Calculated properties

When InBAsSb (space group R3m) is calculated with MACE-MPA-0 (machine-learned potential), the V/N is 23.9 Å³ per atom. We ran PET-OMat-S (machine-learned potential) on ordered Hf0.6Zr0.4O2 (space group R-3m) ((10-10)-plane biaxial strain: +4.5%, cell clamped out of plane) and found that its total energy per atom referenced to zero strain is 68.95 meV/atom and its direction-averaged in-plane stress σ_ip (positive for tension) is 20.02 GPa. We ran SevenNet-0 (machine-learned potential) on MgZnHfSe4 (space group C2/m) and found that its V/N is 24.2 Å³ per atom. When VW3Ge4Si4 (space group Imm2) (at 2.5 GPa) is calculated with PBE, the distance from tungsten to the furthest atom in its first coordination sphere is 2.756 angstrom and the relative change in volume ΔV/V_0 is -1.310 %. When NbC (space group F-43m) is calculated with PET-OMAD-S (machine-learned potential), the Hill shear modulus is 55.37 GPa, the modulus of elasticity (Hill average) is 152.5 GPa, the elastic tensor component C11 is 258.4 GPa, the elastic tensor component C12 is 180.2 GPa and the elastic tensor component C44 is 69.91 GPa. When NbC (B1, Fm-3m) is measured, the shear modulus is 188 GPa (300 K). When NbC (Fm-3m) is measured, the Young's modulus is 580 GPa. When ordered GaP0.2As0.8 (space group R3m) (ε_biax = +1% in the (0001) plane) is calculated with GFN1-xTB (tight binding), the V/N is 24.0 Å³ per atom. When hexagonal perovskite rubidium nickel trichloride (ε_biax = -1.5% in the (0001) plane) is calculated with B3LYP, the magnetic moment is 0.40 μ_B/atom. We ran WC on Ca3Hf3Ge2C2 (space group P-4m2) and found that its DOS within ~0.2 eV of E_F is 0.493 states/eV per atom. When HfTiNbN3 (space group P-3m1) is calculated with r²SCAN, the DOS within ~0.4 eV of E_F is 0.387 states/eV per atom. When GaBN2 (space group P3m1) is calculated with LDA, the V/N is 8.6 Å³ per atom. When Ge2BiGaS5 (space group P3m1) is calculated with LDA, the softest optical mode frequency at q = 0 (negative if unstable) is -62.29 cm-1. We ran PBEsol on La2RuNiO6 (space group P4/mmm) and found that its V/N is 11.6 Å³ per atom. Experimentally, La2RuNiO6 (P21/c) has a volume of 12.25 Å³/atom (diffraction). We ran PBEsol on NaAgCl2 (space group R3m) and found that its elastic tensor component C33 is 30.67 GPa, its elastic tensor component C44 is 1.91 GPa, its ν_VRH is 0.448, its polycrystalline longitudinal sound velocity is 3.109 km/s, its transverse elastic wave velocity in the polycrystal is 0.951 km/s and its Debye temperature from elastic constants is 107.3 K. We ran PBE+U on LiLa4NiO8 (space group Cmmm) and found that its V/N is 13.1 Å³ per atom. We ran RPBE on Zr2VRu3Si3 (space group Amm2) (+3.6% shear, axes [100] and [010]) and found that its calculated E_gap is 0.00 eV. When Sn2GePb5 (space group Pmm2) (+2% biaxial strain in the (001) plane) is calculated with PBEsol, the V/N is 37.2 Å³ per atom. When InAgO (space group Pma2) (+1.6% uniaxial strain along [010], other dimensions held) is calculated with optB88-vdW, the DOS within ~0.4 eV of E_F is 0.147 states/eV per atom. When ε-gallium monotelluride is calculated with PBE, the calculated E_g (direct) is 0.472 eV. In experiments on GaTe (P63/mmc), the smallest direct gap is 1.45 eV (film, optical transmission). We ran LAK on a sheet of SbAsN2 (strained +2.25% along both in-plane axes) and found that its conduction band minimum below the vacuum level is 2.83 eV. We ran PBEsol on BaMn2Sb2 (space group I4/mmm) (at the lattice parameters of BaMn2As2) and found that its magnetic moment is 0.00 μ_B/atom. We ran LDA on RuPtS4 (space group Cmmm) (at 9 GPa) and found that its DOS within ~0.2 eV of E_F is 0.834 states/eV per atom. We ran MACE-MPA-0 (machine-learned potential) on CuInSSe (space group Pmm2) (-0.75% uniaxial strain along [100]) and found that its softest optical mode frequency at q = 0 (negative if unstable) is 54.99 cm-1. When lead(II) titanate (space group P4mm) is calculated with r²SCAN, the V/N is 12.9 Å³ per atom. Measurements on it find a volume of 12.66 Å³/atom (90 K, diffraction). We ran PBEsol on InGaAl4N6 (space group Cm) (-0.8% biaxial strain in the (100) plane) and found that its distance from indium to the furthest atom in its first coordination sphere is 2.118 angstrom and its (100) out-of-plane strain is 0.634 %.